First-principles data

1. aragonite-type strontium carbonate: PBE unit-cell parameter a 6.139 angstrom, unit cell dimension b 5.166 angstrom, unit-cell parameter c 8.502 angstrom, crystallographic density Dx 3.637 g/cm3, average nearest-neighbor distance 1.559 angstrom, minimum interatomic distance 1.298 angstrom [observed: a = 5.997, b = 5.09, c = 8.358 Å (diffraction, on the paper's own axes), density = 3.7 g/cm³ (288 to 298 K)]
2. Ga2NAs (P3m1): PBEsol unit-cell parameter a 3.580 angstrom, unit-cell parameter c 17.96 angstrom
3. hexagonal AsBeNa (P6₃/mmc), iron at the beryllium position (Fe_{Be}), on 1 of 8 sublattice sites: r²SCAN unit-cell parameter a 3.859 angstrom, unit-cell parameter c 8.936 angstrom, average distance from the dopant site to its 3 nearest neighbors 2.335 angstrom, atomic volume change ΔΩ/Ω0 3.065 %
4. Sc3AlN4 (Pm-3m): PBE unit-cell parameter a 4.430 angstrom
5. Hf2Se3Te (P-3m1): PBE+D3(BJ) unit-cell parameter a 3.745 angstrom, unit-cell parameter c 24.94 angstrom
6. Pd2GeSi (Pmc21): PBE unit-cell parameter a 3.500 angstrom, unit cell dimension b 6.275 angstrom, unit-cell parameter c 5.764 angstrom, crystallographic density Dx 8.225 g/cm3, average nearest-neighbor distance 2.485 angstrom, minimum interatomic distance 2.449 angstrom
7. monoclinic Ge₅N₈Si (Pm), sulfur at the nitrogen position (S_{N}) (site 1 of 8), on 1 of 16 sublattice sites: r²SCAN unit-cell parameter a 8.103 angstrom, unit cell dimension b 3.088 angstrom, unit-cell parameter c 8.134 angstrom, average distance from the dopant site to its 3 nearest neighbors 2.215 angstrom, atomic volume change ΔΩ/Ω0 5.898 %
8. HfS₄Zr, two-dimensional structure: PBEsol unit-cell parameter a 3.616 angstrom, unit cell dimension b 6.257 angstrom, average nearest-neighbor distance 2.534 angstrom, z_max − z_min of the atomic positions 2.900 angstrom, mean bond length at the S site for 3-fold coordination 2.540 angstrom